Calculated properties

ordered Zn0.25Cd0.75O in P-43m, cubic, +0.75% [001] uniaxial strain by PBE → atomic volume 15.8 Å3/atom
RuCo3NiSi10 in Cm, +1% uniaxial strain along [010] by PBEsol → atomic volume 13.1 Å3/atom
Sn3N4 in I-43d, cubic by LDA → atomic volume 14.2 Å3/atom
Cu2NiCo2 in P3m1, trigonal, +1.5% [0001] uniaxial strain by EAM (force field) → atomic volume 11.5 Å3/atom
ordered Ge0.5Si0.5O2 in Cmmm, orthorhombic, biaxial ε_∥ = +1%, (100) plane by rigid-ion Morse (force field) → atomic volume 9.0 Å3/atom
MgZn3O4 in Cc, -3% biaxial strain in the (001) plane by rigid-ion Morse (force field) → atomic volume 11.5 Å3/atom
beta-Y2Si2O7 in C2/m, monoclinic, biaxial ε_∥ = -2%, (100) plane by r2SCAN → atomic volume 12.7 Å3/atom [observed: unstrained Y2Si2O7 (C2/m): volume 12.92 Å³/atom (280 K, diffraction)]
ZrSnTe4 in P-3m1 by LDA → atomic volume 29.1 Å3/atom